gallium antimonide GaSb (P3m1), H_{i}× defect, in the antimony-rich limit, using a cell of 36 atoms by PET-OMAD-S+D3(BJ) (machine-learned potential) → formation energy E_f 1.08 eV
GeBiSbTe4 (R3m), sheet, 2L by LAK (remark: doubtful) → E_vac − E_VBM 5.11 eV
CuPt-ordered GaAlAs2 (R3m), (11-20) surface, 10.1 Å film by DFT (PBEsol) → E_vac − E_VBM 5.16 eV
yttrium indium aluminum nitride Y3InAlN5 (Imm2) by DFT (LDA) → reciprocal of the direction-averaged inverse hole effective mass 0.454 mₑ
hafnium zirconium titanium oxide HfZr2TiO8 (I-4), V_{Zr}× defect (4-fold site), 24-atom simulation cell, with respect to the elemental phases by DFT (PBEsol) (remark: doubtful: it includes the strain energy of another functional's geometry) → formation energy E_f 16.31 eV
ZnSe2O5 (Pbcn), N_{O} defect (site 1 of 3), sublattice concentration 1/20 by DFT (PBEsol) → substitution energy 4.04 eV
manganese nickel copper antimonide Mn2NiCuSb2 (P-4m2) by DFT (PBE) → net spin moment 1.43 μ_B/atom
InGaN2 (P3m1) by HSE06@PBE → computed bandgap 1.16 eV; vs observed: In0.5Ga0.5N (alloy, wurtzite, P63mc): band gap = 1.75 eV (film, 295 K, optical absorption)